DFT-PBEsol predicts that fluorite CdF2 (Fm-3m) (-4.5% uniaxial strain along [110], other dimensions held) has a lowest optical phonon at the zone centre (negative if imaginary) of 233.1 cm⁻¹, a mean electronic relative permittivity of 2.859 and a long-wavelength refractive index (mean over directions) of 1.691. In experiments on unstrained CdF2 (Fm-3m), the electronic permittivity is 2.4 and the refractive index is 1.56 (at 589 nm, 298 K).

DFT-PBEsol gives AuLiSb (P4̄3m) a density of states within about 0.4 eV of the Fermi level of 0.422 states/eV per atom.

DFT-PBEsol gives Al₆NbTa (Cmmm) (-2.25% (010) biaxial strain) a longest distance from Al to its first shell of neighbours of 2.851 Å and a strain normal to the (010) plane of 0.827 %.

PET-OMat-S (machine-learned potential) predicts that In₂Ni (P3̄m1) (remark: doubtful: the cell is unstable against strain in DFT) has an elastic constant C11 of 88.15 GPa, an elastic constant C12 of 92.25 GPa, an elastic constant C13 of 1.51 GPa, an elastic constant C33 of 199.7 GPa and an elastic constant C44 of -3.00 GPa.

EAM (force field) gives Al₆TaTi (Cmmm) a lowest optical phonon at the zone centre (negative if imaginary) of -52.77 cm⁻¹.

MS2 predicts that Cd₂SSe (P3m1) has a hole mass (harmonic mean over directions) of 0.374 m_e.

PBEsol+U predicts that ScFeLa₂O₆ (P4/mmm) has a volume of 12 Å³ per atom.

DFT-PBE gives Ge₃SnTi₂O₉ (P4/mmm) (remark: without LO-TO splitting) a highest zone-center phonon of 821 cm⁻¹.

DFT-PBE gives PbHgAuP₂ (Cm) (-1.2% strain applied along the [001] axis) a density of states within about 0.2 eV of the Fermi level of 0.328 states/eV per atom.

PET-OMat-S (machine-learned potential) predicts that CSi₅ (P3m1) has a volume of 17 Å³ per atom.

DFT-PBEsol predicts that CuZrSi₂ (P4/nmm) has a lattice constant a of 3.671 Å, a lattice constant c of 8.958 Å, a density of 5.803 g/cm³ and a mean distance to the nearest neighbour of 2.526 Å.

DFT-PBE predicts that NaHZnP₂O₇ (P1̄) (-3% strain applied along the [100] axis) has a volume of 11 Å³ per atom. In experiments on unstrained NaHZnP2O7 (P-1), the volume is 10.75 Å³/atom (diffraction).

DFT-PBE predicts that Ti₃NbSi₂Ge₂ (Pmmm) has a density of states within about 0.2 eV of the Fermi level of 0.605 states/eV per atom.

DFT-PBEsol predicts that Heusler InAu₂La has a density of 11.97 g/cm³, a mean distance to the nearest neighbour of 3.078 Å, a lattice constant a of 7.109 Å and a mean distance from the La site to its 8 nearest neighbours of 3.078 Å.

DFT-PBEsol predicts that V₂Zr₃N₅ (R3̄m) (pressure: 15 GPa) has a density of states within about 0.2 eV of the Fermi level of 0.466 states/eV per atom.

SevenNet-l3i5 (machine-learned potential) predicts that Cd₂SrF₆ (P3̄m1) has a formation energy of -2.8 eV per atom.